crystal, space group, case, functional, cell volume per atom [Å3/atom], expt.
cubic cesium zirconium iodide, -, -1.6% equibiaxial strain in (001), DFT-LDA, 39.3, -
GeSiC2, R3m, -1% equibiaxial strain in (11-20), optB88-vdW, 11.2, -
Ga3PAs2, Cc, +1.5% equibiaxial strain in (010), r²SCAN, 22.4, -
rocksalt niobium carbide, -, -, GGA-PBEsol, 11.0, volume 11.16 Å³/atom (diffraction)